{"compound": "GaAlBi2", "space_group": "R3m", "system": "neutral Bi vacancy (next to 3 Al and 1 Ga), 28-atom cell", "method": "DFT-LDA", "density of states within about 0.4 eV of the Fermi energy [states/eV per atom]": 0.366}
{"compound": "Hf3Ta2NbN6", "space_group": "P3m1", "system": "C substituting for N (site 4 of 6), 1 in 24", "method": "HSEsol", "density of states within about 0.4 eV of the Fermi energy [states/eV per atom]": 0.205}
{"compound": "tetragonal NbRhAu", "space_group": "I4mm", "system": "(110) surface plane, film thickness 11.9 Å", "method": "DFT-LDA", "remark": "doubtful: it includes the strain energy of another functional's geometry", "specific surface energy [J/m²]": 1.88}
{"compound": "tetragonal Cs3RbPd2H8", "space_group": "P-4", "method": "SevenNet-l3i5 (machine-learned potential)", "cell volume per atom [Å³/atom]": 24.9}
{"compound": "Fr2WOCl5", "space_group": "I4mm", "method": "HSE06 hybrid DFT", "density of states within about 0.4 eV of the Fermi energy [states/eV per atom]": 0.291}
{"compound": "MgTi2Ir2", "system": "(101) film, about 11 Å thick (on the ordered crystal's own axes)", "method": "HSE06 hybrid DFT", "computed VBM–CBM gap [eV]": 0.00}
{"compound": "cubic Mg2C", "space_group": "Fm-3m", "system": "(110) surface plane, film thickness 3.8 Å", "method": "SCAN", "remark": "doubtful: it includes the strain energy of another functional's geometry", "specific surface energy [J/m²]": 1.33}
{"compound": "rhombohedral SrS2O6", "space_group": "R3", "system": "ultrathin sheet, 3-layer-thick film", "method": "HSE06+D3", "cleavage energy E_cl [J/m²]": 0.10}
{"compound": "monoclinic ZrSn2S5Se", "space_group": "Cm", "system": "ultrathin sheet, 2-layer-thick film", "method": "DFT-LDA", "hole effective mass (harmonic mean over directions) [m0]": 0.252}
{"compound": "triclinic K2Cu3Ge5O14", "space_group": "P-1", "system": "substitutional In impurity at the Ge site (InGe) (site 3 of 3), 1 out of 5", "method": "r2SCAN+rVV10", "remark": "doubtful: the moment doesn't fit the electron count, so bands are partly filled on this k-mesh", "total magnetic moment per cell [Bohr magnetons]": 2.833, "largest atomic spin magnetic moment [Bohr magnetons]": 0.839}
{"compound": "Sr3Ga4", "space_group": "Immm", "system": "(010) surface, 4.7 Å film", "method": "DFT (PBEsol)", "specific surface energy [J/m²]": 0.72}
{"compound": "triclinic NiTeO4", "space_group": "P-1", "system": "neutral Te on the Ni site (TeNi), 36-atom host supercell", "method": "r2SCANh", "remark": "doubtful: the moment doesn't fit the electron count, so bands are partly filled on this k-mesh", "computed largest spacing between adjacent energy levels near the Fermi level [eV]": 1.013, "computed HOMO-LUMO energy gap ΔE_HL [eV]": 0.000, "total magnetic moment per cell [Bohr magnetons]": 2.25, "largest atomic spin magnetic moment [Bohr magnetons]": 1.707}
{"compound": "hexagonal LaScCu4", "space_group": "P6/mmm", "method": "PET-OMAD-S (machine-learned potential)", "remark": "doubtful: it relaxed to a cell whose proportions differ from the given one's by over 8%", "cell volume per atom [Å³/atom]": 17.3}
{"compound": "CoNiAs", "space_group": "Pnma", "system": "(010) surface, 5.2 Å film", "method": "HSE06 hybrid DFT", "remark": "doubtful: it includes the strain energy of another functional's geometry", "specific surface energy [J/m²]": 1.76}
{"compound": "tetragonal VNbW2O10", "space_group": "P4mm", "method": "r2SCAN+rVV10", "largest atomic spin magnetic moment [Bohr magnetons]": 0.678}
{"compound": "orthorhombic Ba2Sr3Au2O8", "space_group": "Fmm2", "method": "DFT (PBEsol)", "cell volume per atom [Å³/atom]": 15.8}
{"compound": "rhombohedral BaPd2Au", "space_group": "R-3m", "method": "PET-OMat-S (machine-learned potential)", "bulk elastic modulus [GPa]": 50}
{"compound": "tetragonal Pd7CuAs2", "space_group": "I4/mmm", "method": "HSE06 hybrid DFT", "computed VBM–CBM gap [eV]": 0.00}
{"compound": "Pt5Ni", "space_group": "Pm", "method": "DFT (PBEsol)", "bulk elastic modulus [GPa]": 268}
{"compound": "HfTiSSe3", "space_group": "Pm", "method": "rVV10", "min. optical phonon freq. at Γ (imag. as negative) [cm^-1]": -48.89}
{"compound": "orthorhombic Ta2CoSi2", "space_group": "Immm", "method": "r2SCAN meta-GGA", "unit-cell edge length a [Å]": 3.583, "unit cell dimension b [Å]": 4.996, "unit-cell parameter c [Å]": 7.720, "D_calc [g/cc]": 11.46, "mean NN distance [Å]": 2.395, "mean interatomic distance between tantalum and its 15 nearest neighbouring atoms [Å]": 2.893}
{"compound": "BaMgLaBiO5", "space_group": "Imm2", "method": "r2SCAN meta-GGA", "cell volume per atom [Å³/atom]": 15.2}
{"compound": "trigonal InGaTe", "space_group": "P3m1", "system": "(11-20) surface plane, film thickness 4.2 Å", "method": "HSE06 hybrid DFT", "electron affinity [eV]": 3.73}
{"compound": "corundum-type V2O3", "method": "HSE06 hybrid DFT", "remark": "doubtful", "computed VBM–CBM gap [eV]": 0.71, "experiment": "V2O3 (phase not stated): band gap = 0.6 eV (approximate, insulating phase below about 150 K)"}
{"compound": "tetragonal CoAg3Zn4", "space_group": "P4/mmm", "system": "(110) surface plane, film thickness 6.0 Å", "method": "PBEsol+DMFT", "maximum PM-phase persistent d-shell moment [Bohr magnetons]": 0.713, "largest instantaneous d-electron local moment [Bohr magnetons]": 1.430, "quasiparticle mass enhancement": 1.829}
{"compound": "trigonal TaNbW2S8", "space_group": "P3m1", "system": "neutral W-site vacancy (VW) (site 2 of 2), 36-atom host supercell", "method": "HSE06 hybrid DFT", "density of states within about 0.4 eV of the Fermi energy [states/eV per atom]": 0.308}
{"compound": "trigonal Li2NiO2", "space_group": "P-3m1", "method": "r2SCAN meta-GGA", "cell volume per atom [Å³/atom]": 8.3, "experiment": "Li2NiO2 (Immm): volume = 9.39 Å³/atom (diffraction)"}
{"compound": "trigonal ZrPt3S2Se6", "space_group": "P3m1", "method": "HSE06+D3(BJ)", "density of states within about 0.4 eV of the Fermi energy [states/eV per atom]": 0.072}
{"compound": "hexagonal HfTiPd4Al2", "space_group": "P-6m2", "system": "substitutional Ga impurity at the Al site (GaAl), 1 out of 8", "method": "DFT (PBEsol)", "density of states within about 0.4 eV of the Fermi energy [states/eV per atom]": 0.602}
{"compound": "NiGe4", "space_group": "P4/nbm", "system": "(101) surface, 7.6 Å film", "method": "DFT-LDA", "electron work function [eV]": 4.61}
{"compound": "L12 Pt3In", "space_group": "Pm-3m", "system": "Bi substituting for Pt, 16.7% Bi", "method": "HSE06 hybrid DFT", "density of states within about 0.4 eV of the Fermi energy [states/eV per atom]": 0.304}
{"compound": "tetragonal Al3N2P", "space_group": "I-4m2", "system": "substitutional Se impurity at the P site (SeP), 1 out of 9", "method": "r2SCAN meta-GGA", "substitutional energy [eV]": 0.37}